Computed values

[rev-vdW-DF2] orthorhombic Ge5SiSn4 [Imm2]: density of states within about 0.2 eV of the Fermi level = 0.105 states/eV per atom
[PET-OMAD-S (machine-learned potential)] monoclinic GePt4Si3 [Pm], +1% biaxial strain parallel to (001), zero out-of-plane strain: energy relative to the unstrained cell = 3.659 meV/atom, mean in-plane stress, positive in tension = 3.755 GPa
[rigid-ion Morse (force field)] Ba2SrSn3O9 [P4/mmm], +3% biaxial strain in the (001) plane: energy relative to the unstrained cell = 21.21 meV/atom, mean in-plane stress, positive in tension = 7.711 GPa
[PBEsol] Na2SeO3 [P321], +0.75% biaxial strain in the (0001) plane: electron effective mass = 1.16 electron masses
[PET-MAD-S 1.6+D3(BJ) (machine-learned potential)] hexagonal AlAsBN [P-6m2]: shear modulus (Hill average) = 42.21 GPa, Young's modulus (Hill average) = 107.3 GPa, elastic constant C11 = 410.5 GPa, elastic constant C12 = 145.1 GPa, elastic constant C13 = 1.25 GPa, elastic constant C33 = 31.32 GPa
[PET-OMat-S (machine-learned potential)] rutile (titanium dioxide): volume = 10.7 Å³ per atom; vs lab value: volume 10.41 Å³/atom (diffraction)
[HSE06@PBE] Zn4Se2STe [Pm], -0.75% biaxial strain in the (010) plane: theoretical smallest direct gap = 1.803 eV
[PET-OMAD-S+D3(BJ) (machine-learned potential)] trigonal S3Se5W4 [P3m1], P3m1 site ordering, fraction of unlike pairs = 15%: volume = 17.9 Å³ per atom